* hexagonal Ti3Bi in No. 194, +2% (0001) biaxial strain, out-of-plane dimension fixed: PBE mean nearest-neighbour distance 2.921 angstrom, min. Ti–1NN distance 2.876 angstrom, longest Ti bond length in the first coordination shell 3.245 angstrom
* LuTaO4 in I41/amd: PBE (remark: doubtful: it includes the strain energy of another functional's geometry) E_f -3.05 eV per atom
* cubic IrSn2 in No. 225: PBEsol average volume per atom 21.3 Å³ per atom; vs experiment: volume = 21.22 Å³/atom (diffraction)
* PbSiO3 in Pm-3m, +1.6% biaxial strain in the (111) plane: PBE+SOC hole effective mass (harmonic mean over directions) 0.500 m_e
* trigonal BiSbTe2 in No. 156: PBE0@PBE (remark: doubtful: the step to a band edge, which was taken from another method's bands, may not hold here) theoretical Eg 0.43 eV
* Cd2SSe in R3m, +1% biaxial strain in the (0001) plane: HSE06@PBE theoretical minimum direct band gap 1.546 eV
* Ni3Fe in R-3m, +1.5% biaxial strain in the (0001) plane: PBEsol magnetic moment 1.09 μ_B/atom; vs experiment: unstrained Fe0.25Ni0.75 (Pm-3m): saturation moment per atom = 1.22 μB (single crystal, 300 K, atomically ordered, volume magnetization)
* tetragonal BaCrSb2 in No. 139, +1.6% axial strain in the [001] direction: PBEsol average volume per atom 28.9 Å³ per atom